compound, space group, method, result, measured
S6 Sn2 Ti1, C2/m, PET-MAD-S 1.6+D3(BJ) (machine-learned potential), G_Hill 22.95 GPa; Young's modulus (Voigt–Reuss–Hill average) 57.19 GPa; Poisson's ratio (Hill) 0.246, -
ordered Na0.5K0.5Cl, P4/mmm, PBEsol, G_Hill 11.87 GPa; Young's modulus (Voigt–Reuss–Hill average) 30.17 GPa; elastic constant C11 36.79 GPa; elastic constant C12 21.15 GPa; elastic constant C13 7.77 GPa; elastic constant C33 50.46 GPa, -
Al1 La1 O6 Y2, Cmc2_1, SevenNet-0 (machine-learned potential), G_Hill 51.31 GPa; Young's modulus (Voigt–Reuss–Hill average) 134.9 GPa; highest Γ-point phonon frequency of the simulation cell 706.8 cm⁻¹; formation energy referenced to the Cmc21 phases of La3AlO6 and Y3AlO6 8.208 meV per atom; Poisson's ratio (Hill) 0.314; isotropic aggregate V_P 6.060 km/s, -
C1 Ge4 Sn5, Imm2, PET-OMat-S (machine-learned potential), G_Hill 32.26 GPa; Young's modulus (Voigt–Reuss–Hill average) 80.16 GPa; highest Γ-point phonon frequency of the simulation cell 507.2 cm⁻¹, -
ordered ZnSe0.5Te0.25S0.25, I-42m, SevenNet-l3i5 (machine-learned potential), G_Hill 21.49 GPa; Young's modulus (Voigt–Reuss–Hill average) 57.37 GPa; highest Γ-point phonon frequency of the simulation cell 271.2 cm⁻¹; formation energy referenced to the P-4m2 phases of Zn2SeTe and Zn2SeS 7.761 meV per atom; Poisson's ratio (Hill) 0.335; isotropic aggregate V_P 4.160 km/s, -
ordered In0.5Ga0.5As0.75Sb0.25, Pm, PET-MAD-S 1.6 (machine-learned potential), G_Hill 29.00 GPa; Young's modulus (Voigt–Reuss–Hill average) 73.79 GPa; Poisson's ratio (Hill) 0.272; Vickers hardness predicted by an empirical model 4.379 GPa; isotropic aggregate V_P 4.107 km/s; polycrystalline shear wave velocity 2.298 km/s, -
Ga2 S1 Te2, Cc, PBE, G_Hill 13.51 GPa; Young's modulus (Voigt–Reuss–Hill average) 34.41 GPa; highest Γ-point phonon frequency of the simulation cell 303.0 cm⁻¹; Poisson's ratio (Hill) 0.274; isotropic aggregate V_P 3.051 km/s; polycrystalline shear wave velocity 1.702 km/s, -
Li2GeSe3, Cc, PET-MAD-S 1.6 (machine-learned potential), G_Hill 13.38 GPa; Young's modulus (Voigt–Reuss–Hill average) 34.89 GPa; highest Γ-point phonon frequency of the simulation cell 388.3 cm⁻¹, -
ordered Sn0.25Si0.75O2, P2, PBEsol, G_Hill 151.2 GPa; Young's modulus (Voigt–Reuss–Hill average) 382.7 GPa; highest Γ-point phonon frequency of the simulation cell 860.5 cm⁻¹; formation energy referenced to the Pbcn phases of SnO2 and SiO2 76.87 meV per atom; Poisson's ratio (Hill) 0.266; isotropic aggregate V_P 9.483 km/s, -
ordered HfSn0.25Ge0.25Si0.5O4, P-4m2, SevenNet-l3i5 (machine-learned potential), G_Hill 73.77 GPa; Young's modulus (Voigt–Reuss–Hill average) 197.2 GPa; highest Γ-point phonon frequency of the simulation cell 978.7 cm⁻¹; formation energy referenced to the I-4m2 phases of Hf2SnSiO8 and Hf2GeSiO8 3.696 meV per atom; Poisson's ratio (Hill) 0.336; isotropic aggregate V_P 6.478 km/s, -
ordered Mg0.5Hg0.5Se0.5Te0.5, R3m, SevenNet-0 (machine-learned potential), G_Hill 10.75 GPa; Young's modulus (Voigt–Reuss–Hill average) 29.44 GPa; elastic constant C11 54.85 GPa; elastic constant C12 30.74 GPa; elastic constant C13 28.02 GPa; elastic constant C33 55.66 GPa, -
Mg2ZnCdCl8, P-1, PBE+D3(BJ), G_Hill 11.35 GPa; Young's modulus (Voigt–Reuss–Hill average) 29.02 GPa; highest Γ-point phonon frequency of the simulation cell 321.0 cm⁻¹; formation energy referenced to the C2/m phases of MgCdCl4 and MgZnCl4 4.380 meV per atom, -
Pt1 S4 Sn1, C2/m, PET-MAD-S 1.6+D3(BJ) (machine-learned potential), G_Hill 27.93 GPa; Young's modulus (Voigt–Reuss–Hill average) 69.43 GPa, -
HfSnGe4Si2O16, C2/m, MACE-MPA-0 (machine-learned potential), G_Hill 126.7 GPa; Young's modulus (Voigt–Reuss–Hill average) 317.6 GPa; highest Γ-point phonon frequency of the simulation cell 809.7 cm⁻¹; formation energy referenced to the P2/m phases of SnGe2SiO8 and HfGe2SiO8 2.114 meV per atom; Poisson's ratio (Hill) 0.254; isotropic aggregate V_P 7.834 km/s, -
Ge1 N4 Si1 Sn1, Cm, PET-OMat-S (machine-learned potential), G_Hill 135.3 GPa; Young's modulus (Voigt–Reuss–Hill average) 330.5 GPa; highest Γ-point phonon frequency of the simulation cell 857.0 cm⁻¹; formation energy referenced to the R3m phases of GeSi2N4 and GeSn2N4 60.66 meV per atom, -
zinc monoselenide, P4/nmm, LDA, G_Hill 19.94 GPa; Young's modulus (Voigt–Reuss–Hill average) 48.95 GPa; elastic constant C11 98.15 GPa; elastic constant C12 15.62 GPa; elastic constant C13 18.94 GPa; elastic constant C33 24.14 GPa, "ZnSe (F-43m): shear modulus = 29.1 GPa, Young's modulus = 71 GPa (298 K, Irtran 4)"